Calculated properties

| formula | symmetry | case | method | remark | result | experimental value |
|---|---|---|---|---|---|---|
| TaWSe4 | C2/m | +1.5% biaxial strain in the (100) plane | optB88-vdW | - | atomic volume 22.7 Å3/atom | - |
| Fe₂MnNi₉ | P4/mmm, #123 | - | DFT (LDA) | - | calculated energy gap 0.00 eV | - |
| MgO₂Pb | - | two-dimensional crystal | DFT-PBEsol | doubtful | E_vac − E_VBM 4.39 eV | - |
| tungsten monophosphide (WP) | P6̄m2, #187 | +1% strain applied along the [112̄0] axis | DFT-PBE | - | near-Fermi-level density of states (DOS, window half-width ≈ 0.2 eV) 0.412 states/eV per atom; average electron speed at the Fermi level 6.423 10⁵ m/s; elastic strain energy 1.216 meV atom⁻¹; σ (uniaxial, tension positive) 2.710 GPa | - |
| Be₃CaO₄ | Amm2, #38 | - | DFT-PBE | - | average electron effective mass 0.53 m_0 | - |
| Fe₂Ni | Cmme, #67 | - | MACE-MPA-0 (machine-learned potential) | without LO-TO splitting | highest Γ-point phonon frequency 279 cm^-1 | - |
| B2 nickel monoaluminide | - | +1% strain applied along the [110] axis | EAM (force field) | - | atomic volume 11.4 Å3/atom | unstrained NiAl (Pm-3m): volume 11.96 Å³/atom (diffraction) |
| Pt2SSe3 | - | sheet, -2% biaxial strain in its plane | DFT-PBEsol | - | elastic strain energy 9.988 meV atom⁻¹; mean in-plane 2D stress (positive = tensile) -2.078 N/m | - |
| HfZr2TiO8 | I-4 | +3% biaxial strain in the (001) plane, other dimensions held | DFT (r2SCAN) | - | average nearest-neighbor distance 2.001 Å; shortest O nearest-neighbour distance 1.874 Å; longest O–neighbour distance in the first coordination sphere 2.245 Å | - |
| AuCuNi₄Sn₂ | Amm2, #38 | +1% strain applied along the [100] axis | DFT-PBEsol | - | longest Cu–neighbour distance in the first coordination sphere 2.814 Å; avg. transverse strain ε_T -0.374 % | - |
| AgBiIP | R3m, #160 | - | PET-OMat-S (machine-learned potential) | - | atomic volume 27.4 Å3/atom | - |
| ordered In₀.₈Ga₀.₂P₀.₄As₀.₆ | Imm2, #44 | - | DFT-PBE | - | unit cell dimension a 4.249 Å; b 4.250 Å; cell parameter along the c axis 30.07 Å; crystal density 4.990 g/cm^3; average nearest-neighbor distance 2.583 Å; shortest In nearest-neighbour distance 2.588 Å | - |
| Fe₂MnPd₄Pt₅ | Pmm2, #25 | constrained to the MnFe₂Pd₄Ni₅ lattice | DFT (LDA) | - | near-Fermi-level density of states (DOS, window half-width ≈ 0.4 eV) 0.944 states/eV per atom; degree of spin polarisation around E_F -18.33 %; max. atomic spin moment m_s 3.546 μ_B | - |
| Cu₂TaTi | Pmm2, #25 | - | DFT-PBE | - | near-Fermi-level density of states (DOS, window half-width ≈ 0.2 eV) 0.713 states/eV per atom; average electron speed at the Fermi level 3.529 10⁵ m/s | - |
| MnCoTe2S2 | Pm | - | DFT-PBE | - | near-Fermi-level density of states (DOS, window half-width ≈ 0.2 eV) 0.697 states/eV per atom; degree of spin polarisation around E_F 22.31 %; max. atomic spin moment m_s 2.223 μ_B | - |
| ferroelectric orthorhombic hafnium dioxide | - | -0.8% strain applied along the [010] axis | vdW-DF | - | elastic strain energy 0.704 meV atom⁻¹; σ (uniaxial, tension positive) -2.415 GPa | - |
| NbO₄Ru | Cmmm, #65 | +1.6% strain along the [100] axis, no transverse cell relaxation | DFT-PBE | - | net magnetization 0.17 μ_B/atom | - |
| TiSiC2 | P3m1 | on the lattice of ZrSiC2 | hybrid DFT (HSE06) | - | calculated direct band gap 2.195 eV | - |
| cubic potassium tantalum oxide | - | - | HSE06@PBE | - | calculated energy gap 3.91 eV | band gap 3.6 eV (perovskite) |
| O₆Pb₂SnTi | Amm2, #38 | - | SevenNet-0 (machine-learned potential) | - | K_0 73 GPa | - |
| O₂RuS₂Sr₂ | I4/mmm, #139 | - | DFT-PBEsol | doubtful | max. atomic spin moment m_s 0.896 μ_B | - |
| ordered PbZr₀.₅Hf₀.₅O₃ | Amm2, #38 | - | DFT-PBEsol | - | atomic volume 14.3 Å3/atom | - |
| BiSbZr₆ | P6̄m2, #187 | constrained to the Ti₆BiSb lattice | DFT (LDA) | - | near-Fermi-level density of states (DOS, window half-width ≈ 0.2 eV) 0.860 states/eV per atom | - |
| ordered BaHf₀.₅Zr₀.₅O₃ | P4/mmm, #123 | - | DFT (r2SCAN) | - | average electron effective mass 0.53 m_0 | - |
| ordered PbS₀.₇₅Se₀.₂₅ | Imma, #74 | - | DFT-PBE | - | average electron effective mass 0.14 m_0 | - |
| GaO₃Sc | R32, #155 | - | DFT (LDA) | - | atomic volume 10.4 Å3/atom | - |
| ordered Mg₀.₇₅Zn₀.₂₅O | Pm3̄m, #221 | (001) biaxial strain, ε = +1.6% | DFT-PBE | - | lowest zone-center optical phonon frequency (negative if imaginary) 165.4 cm^-1; ⟨ε_∞⟩ 3.767 | - |
| SrSe | Fm-3m | on the lattice of SrTe | GW (G0W0 from PBE) | - | calculated direct band gap 3.580 eV | unstrained SrSe (NaCl type, Fm-3m): smallest direct gap 4.47 eV (single crystal, 2 K, direct gap at X point) |
| ordered Zr₂Ga₀.₅Al₀.₅C | P6̄m2, #187 | - | SevenNet-0 (machine-learned potential) | - | lowest zone-center optical phonon frequency (negative if imaginary) 48.86 cm^-1 | - |
| ordered Hf₀.₅Zr₀.₅O₂ | Cmmm, #65 | shear strain of +6.75% between the [100] and [010] directions | mBJ | - | calculated energy gap 4.57 eV | - |
| SrTiO3 | R3m | - | DFT-PBE | - | lowest zone-center optical phonon frequency (negative if imaginary) 107.3 cm^-1; ⟨ε_∞⟩ 5.883; polarization-averaged long-wavelength refractive index 2.425; linear birefringence (e-ray index minus o-ray index) -0.062 | SrTiO3 (Pm-3m): electronic permittivity 6.2 (from n squared), refractive index 2.409 (single crystal, at 589 nm, Verneuil boule); SrTiO3 (phase not stated): size of the birefringence 0.001 (single crystal, 99% 18O-substituted, ferroelectric, approximate low-temperature maximum, zero field, rotating analyzer) |
| ordered W₀.₅Mo₀.₅S₂ | P6̄m2, #187 | biaxially strained by +2.4% in the (0001) plane, cell otherwise fixed | PBE+D3(BJ) | - | lowest zone-center optical phonon frequency (negative if imaginary) 29.43 cm^-1 | - |